## wurtzite BP, 8 GPa
PBE+D3(BJ) results
volume: 10.9 Å3/atom
experiment: BP (F-43m) at ambient pressure: volume 11.68 Å³/atom (diffraction)

## intermetallic IrCu (P4/mmm)
r2SCAN results
volume: 13.0 Å3/atom

## BeTe (F-43m), at 2 GPa
GFN1-xTB (tight binding) results
volume: 21.0 Å3/atom

## antifluorite Na2Te, uniaxial strain ∥ [110]: +0.8%
PBE results
E_strain: 0.445 meV atom⁻¹
applied uniaxial stress (σ > 0 for tension): 0.244 GPa

## Heusler InPd2Y
PET-OMAD-S (machine-learned potential) results
G_VRH: 30.97 GPa
E_Hill: 85.02 GPa
elastic tensor component C11: 140.1 GPa
elastic tensor component C12: 96.66 GPa
elastic tensor component C44: 39.28 GPa
Voigt-Reuss-Hill Poisson ratio ν_VRH: 0.372

## BrKO3 (R3m)
PBE+D3(BJ) results
calculated E_gap: 3.71 eV

## scandium aluminum nitride ScAlN2 (P-4m2), (001) biaxial strain, ε = -0.8%
PBEsol results
lowest ω_opt(Γ) (< 0 if imaginary): 264.3 cm⁻¹

## InAuPdAg (P3m1)
PBE results
formation energy from the elements: -0.12 eV/atom

## hcp Hf
PBEsol results
elastic-constant Debye temperature TD: 242.4 K
experiment: Debye temperature 252 K (low-temperature value)

## WSi (P-6m2)
r2SCAN results
volume: 14.8 Å3/atom

## LiZnP (F-43m), at 8 GPa
r2SCAN results
conduction-band effective mass: 0.31 m0

## sodium zinc germanide Na2ZnGe (F-43m)
PBEsol results
formation energy from the elements: -0.01 eV/atom

## gallium aluminum arsenide GaAlAs2 (P3m1), 4 GPa
PBEsol results
volume: 21.9 Å3/atom

## zinc-blende GeSi
GW (G0W0@PBEsol) results
calculated smallest valence-to-conduction band gap at the same k-point: 2.554 eV

## intermetallic NbV (Pm-3m)
PET-OMat-S (machine-learned potential) results
formation energy from the elements: 0.06 eV/atom

## Cu3Au-type Au3Li
SCAN results
calculated E_gap: 0.00 eV

## intermetallic NiRu (P4/mmm)
PET-OMat-S (machine-learned potential) results
remark: without LO-TO splitting
highest phonon wavenumber at q = 0 (without LO–TO splitting): 231 cm⁻¹

## TiCoBi (F-43m)
WC results
calculated E_gap: 0.93 eV

## rutile-type O2Ru, +2.25% strain along the [110] axis, no transverse cell relaxation
PBE results
density of states N(E) averaged over approximately EF ± 0.2 eV: 0.590 states/eV per atom
E_strain: 7.804 meV atom⁻¹
applied uniaxial stress (σ > 0 for tension): 9.938 GPa

## cristobalite-type BO4P, (100) biaxial strain, ε = +1.5%
HSE06@PBE results
calculated smallest valence-to-conduction band gap at the same k-point: 9.399 eV

## barium zinc tungsten oxide Ba2ZnWO6 (Fm-3m), 4 GPa
PBEsol results
calculated E_gap: 2.89 eV

## tungsten ruthenium silicide WRuSi (F-43m)
PBEsol results
B0: 242 GPa

## ε-NTa (P-62m)
PBE results
volume: 11.6 Å3/atom
experiment: volume 11.34 Å³/atom (diffraction)

## hcp Cd (P6_3/mmc), (10-10) biaxial strain, ε = -1.5%
PBEsol results
⟨vF⟩: 13.31 10⁵ m/s
Drude plasma energy ħω_p averaged over directions: 8.239 eV
direction-averaged ρλ: 10.93 10⁻¹⁶ Ω m²
mean in-plane stress σ∥ (positive = tensile): -2.046 GPa